At the DFT (r2SCAN) level, trigonal TaBe2C2 (tantalum beryllium carbide) (P-3m1, no. 164) (no spin) shows a calculated density of 8.64 g cm⁻³, a cohesive energy of 6.58 eV per atom and a density of states at the Fermi energy of 0.12 per eV per atom.
At the PBE0 level, rhombohedral LaLuO3 (lanthanum lutetium oxide) (R3c, no. 161) shows a mean atomic volume of 15.1 Å³ per atom.
According to DFT (r2SCAN), monoclinic In2ZnTe2Se2 (C2, no. 5) has a net magnetization of 0.00 μ_B/atom.
According to r²SCAN+rVV10, RbS (Immm) has a formation energy from the elements of -1.09 eV per atom.
Experimentally, Li2MnSiO4 (Pmn21) has a volume of 10.52 Å³/atom (295 K, diffraction). According to DFT (r2SCAN), Li2MnSiO4 (Pmn21) has a mean atomic volume of 10.4 Å³ per atom.
According to r²SCAN+D4, rhombohedral AsCl6 (R-3m, no. 166) has a calculated density of 2.42 g cm⁻³.
At the DFT (r2SCAN) level, Pd2P2O7 (C2/m) shows a mean atomic volume of 15.0 Å³ per atom.
According to DFT (r2SCAN), K2TaWO6 (I4/mmm) has a compression modulus of 217 GPa.
At the r²SCAN+U level, monoclinic Mo2Mn2O7F2 (P2/m, no. 10) shows a maximum atomic magnetic moment μ_max of 4.14 Bohr magnetons, a saturation magnetisation μ_0M_s of 0.00 T and an energetic preference for ferromagnetism over the lowest-lying alternative ordering of -6 meV per magnetic atom.
At the DFT-PBE level, GdPt9 (R-3m) shows a formation energy from the elements of -0.29 eV per atom.
According to r²SCAN+rVV10, rhombohedral Au3ScCl6 (gold scandium chloride) (R-3c, no. 167) has a calculated density of 5.95 g cm⁻³, a decomposition energy (negative if stable) of 58 meV atom⁻¹ and a cohesive energy of 3.49 eV per atom.
At the DFT (r2SCAN) level, orthorhombic Fe2Se3 (iron selenide) (Pmmn, no. 59) shows a mean atomic volume of 25.1 Å³ per atom.